First-principles data

monoclinic Ga<sub>3</sub>Al<sub>3</sub>As<sub>2</sub>P<sub>4</sub> [Cm]
functional: DFT (PBEsol)
density: 3.699 g/cm³
mean distance to the nearest neighbour: 2.375 Å
lattice constant a: 17.01 Å
lattice constant b: 3.909 Å
lattice constant c: 7.821 Å
β of the conventional cell: 103.3 °

hexagonal Ge<sub>3</sub>C [P-6m2], neutral C monovacancy, 32-atom cell
functional: DFT (r2SCAN)
mean outward shift of the defect site's first shell of neighbours: 0.234 Å
largest shift of a host atom: 0.318 Å

cubic lithium hydride [Fm-3m]
functional: rSCAN
computed band gap: 3.51 eV

Zr2TiSe6, neutral Ti vacancy in a sheet, 36-atom cell
functional: DFT (r2SCAN)
remark: doubtful: the moment doesn't fit the electron count, so bands are partly filled on this k-mesh
net spin moment of the cell: 1.5 μB
largest spin moment on one atom: 0.170 μB

hexagonal zinc telluride (10-10) [P6<sub>3</sub>mc], 14.8 Å film
functional: PBE0@PBE
computed smallest direct gap: 3.183 eV
experiment: ZnTe (P63mc): band gap 2.3 eV (nanostructure, micro-photoluminescence of single nanowires at room temperature)

WVS₄ (tungsten vanadium sulfide) [P-6m2, no. 187], neutral missing W atom (Va(W)), pure-element reservoirs, 24-atom supercell
functional: PBE+D3(BJ)
defect formation energy: 6.44 eV

SnGeBi<sub>3</sub>SbSe<sub>8</sub>, two-dimensional structure
functional: MACE-MPA-0 (machine-learned potential)
energy of mixing from SnGeBi4Se8 and SnGeSb4Se8 as such sheets: 1.203 meV/atom

δ2-molybdenum mononitride (10-10), 10.0 Å film
functional: DFT (PBE)
density of states within about 0.2 eV of the Fermi level: 0.752 states/eV per atom

rock-salt calcium selenide (001) [Fm-3m], 11.8 Å film
functional: DFT (PBEsol)
mean distance to the nearest neighbour: 2.901 Å
distance between the film's outermost nuclei: 8.905 Å
shortest distance between two atoms: 2.867 Å

potassium iodide, (001) slab, about 11 Å thick
functional: DFT (PBEsol)
electron affinity: 1.87 eV

orthorhombic IrPd<sub>2</sub>Ni<sub>3</sub>Si<sub>3</sub> [Amm2]
functional: PET-OMat-S (machine-learned potential)
shear modulus (Hill average): 69.06 GPa
Young's modulus (Hill average): 185.3 GPa
highest zone-centre vibration of the computed cell: 382.3 cm⁻¹
energy of mixing from PdNiSi and IrNiSi in the P-62m structure: -9.962 meV/atom
Poisson's ratio (Hill average): 0.342
longitudinal speed of sound in a polycrystal: 5.442 km/s

tetragonal Cs<sub>2</sub>FI [P4/mbm], substitutional Se impurity at the I site, 1 in 8
functional: DFT (r2SCAN)
substitution energy: 2.23 eV